First-principles data

| Compound | Symmetry | System | Method | Remark | Result | lab value |
|---|---|---|---|---|---|---|
| trigonal Se (elemental selenium) | P3_121 | - | vdW-DF-cx | - | bulk modulus K 32 GPa | Se (hexagonal, P3121): bulk modulus = 9.1 GPa (298 K) |
| rhombohedral ZnSnO3 (zinc tin trioxide) | R3c | +3% biaxial strain in the (0001) plane | PBE | - | a-axis lattice constant 5.511 Å; unit-cell edge length c 13.85 Å; density ρ 6.347 g/cc; average nearest-neighbor distance ⟨dNN⟩ 2.065 Å; shortest bond length from Sn to its first coordination sphere 2.103 Å; maximum first-shell Sn–neighbour separation r_max 2.155 Å | unstrained ZnSnO3 (R3c): a = 5.262, c = 14.003 Å (powder) |
| Ge3Si5C5Sn3 | P3m1 | +2% uniaxial strain along [1-100] | rev-vdW-DF2 | - | volume 16.6 Å3/atom | - |
| orthorhombic V3TiO8 | Cmmm | - | PBEsol | - | average DOS within approximately ±0.4 eV of the Fermi level 0.477 states/eV per atom; spin polarization near the Fermi level 76.67 %; max. atomic spin moment ms 0.776 μ_B | - |
| Al2AsSb | P3m1 | - | PET-OMat-S+D3(BJ) (machine-learned potential) | - | bulk modulus K 62 GPa | - |
| tetragonal AlInScN3 | P4mm | - | PBEsol | - | volume 10.9 Å3/atom | - |
| MnZnTe2 | Cm | - | PBE | - | volume 30.0 Å3/atom | - |
| hexagonal Sn2Fe3La | P6/mmm | - | WC | - | magnetic moment per atom 1.01 Bohr magnetons per atom | - |
| orthorhombic Hg3CdSeTe3 | Pmm2 | - | r²SCAN | doubtful: it includes the strain energy of another functional's geometry | formation energy per atom -0.30 eV per atom | - |
| orthorhombic MgSiO3 (magnesium metasilicate) | Ibam | - | PBE | - | calculated direct band gap 4.758 eV | MgSiO3 (enstatite, Pbca): band gap = 8.8 eV (300 K, normal-incidence specular reflectance) |
| Ti2CN | P4/mmm | -1.6% uniaxial strain along [100] | PBE | - | average DOS within approximately ±0.2 eV of the Fermi level 0.317 states/eV per atom; ⟨vF⟩ 6.009 10⁵ m/s; strain-induced change in total energy 3.799 meV atom⁻¹; uniaxial stress σ (positive in tension) -7.796 GPa | - |
| cubic TiNbSnSrO6 | F-43m | at 2.5 GPa | PBE | - | volume 12.7 Å3/atom | - |
| hexagonal CuO (copper(II) oxide) | P6_3mc | - | LDA | - | volume 10.6 Å3/atom | CuO (C2/c): volume = 10.13 Å³/atom (diffraction) |
| tetragonal PbLiN | P4_2/mmc | - | PBEsol | - | average DOS within approximately ±0.2 eV of the Fermi level 0.242 states/eV per atom; polycrystalline shear modulus in the Voigt-Reuss-Hill approximation 10.94 GPa; Young's modulus (Voigt–Reuss–Hill average) 31.08 GPa; C11 106.6 GPa; C12 31.26 GPa; C13 50.60 GPa | - |
| cubic SnHf3O8 | P-43m | at 2.5 GPa | SevenNet-l3i5 (machine-learned potential) | - | volume 11.2 Å3/atom | - |
| tetragonal GeSc2Te4 | I-4m2 | - | PET-MAD-S 1.6 (machine-learned potential) | - | wavenumber of the lowest-lying optical phonon at the Brillouin zone centre (negative if imaginary) -69.29 1/cm | - |